Computed values

- C10H2Cl2O2S2 (space group P2_1/c, #14): PET-OMat-S+D3(BJ) (machine-learned potential) average volume per atom 14 Å³ per atom; vs measured: volume 14.55 Å³/atom (100 K, diffraction)
- ZrCo5Al2 (space group R-3m): DFT (PBEsol) (remark: doubtful; without LO-TO splitting) highest optical phonon frequency at Γ 340 cm⁻¹
- CrNb3C3 (space group R3m, #160), +0.75% equibiaxial strain in (0001): PET-MAD-S 1.6 (machine-learned potential) average volume per atom 12 Å³ per atom
- Cu2KRb3Sb2 (space group Pm, #6): GLLB-SC (remark: doubtful) mh* (harmonic average over directions) 2.455 m₀
- C2H6Se6 (space group P21/c): HSE06+D3(BJ) average volume per atom 18 Å³ per atom
- PdNaCsSi2 (space group P-6m2, #187): DFT (PBEsol) density 2.964 g/cm^3, average nearest-neighbor distance 2.619 Å, lattice constant a 5.545 Å, unit-cell edge length c 6.701 Å, ⟨d⟩ from the Na site to its 6 NNs 3.372 Å
- Zn2Pb3STe4 (space group R3m, #160): HSE06 hybrid DFT (remark: doubtful: it includes the strain energy of another functional's geometry) ΔEf -0.4 eV/atom
- ZnCd2MgTe4 (space group R3m, #160), 20% unlike-species pairs, R3m ordering: DFT-LDA (remark: doubtful: it includes the strain energy of another functional's geometry) ΔE relative to the R3m ordered structure (40% unlike pairs) 1.465 meV per atom
- Ni2V3 (space group C2/c, #15): HSE06 hybrid DFT DOS near EF (about ±0.4 eV) 0.750 states/eV per atom
- TaNb2MoCo8 (space group P3m1), at 10 GPa: HSE06 hybrid DFT (remark: doubtful) magnetization M 1.5 μB per atom
- Ru6TiScB (space group I-4m2, #119): DFT-LDA DOS near EF (about ±0.4 eV) 1.226 states/eV per atom
- BeCdPb2S4 (space group P3m1, #156): r²SCAN+rVV10 average volume per atom 26 Å³ per atom
- La8P3NS3 (space group R-3m, #166), +2% equibiaxial strain in (10-10): DFT (PBEsol) DOS near EF (about ±0.4 eV) 0.610 states/eV per atom, E(ε) − E(0) 7.529 meV per atom, average in-plane stress (tensile positive) 2.256 GPa
- Sn4Ge10SiC (space group P1, #1): DFT (PBEsol) (remark: doubtful: it includes the strain energy of another functional's geometry) ΔEf 0.2 eV/atom
- K3CrO8 (space group I-42m): HSE06 hybrid DFT largest atomic spin magnetic moment 1.143 Bohr magnetons
- ScTaPt4Ga2 (space group P-6m2), at 9 GPa: DFT-LDA DOS near EF (about ±0.2 eV) 0.441 states/eV per atom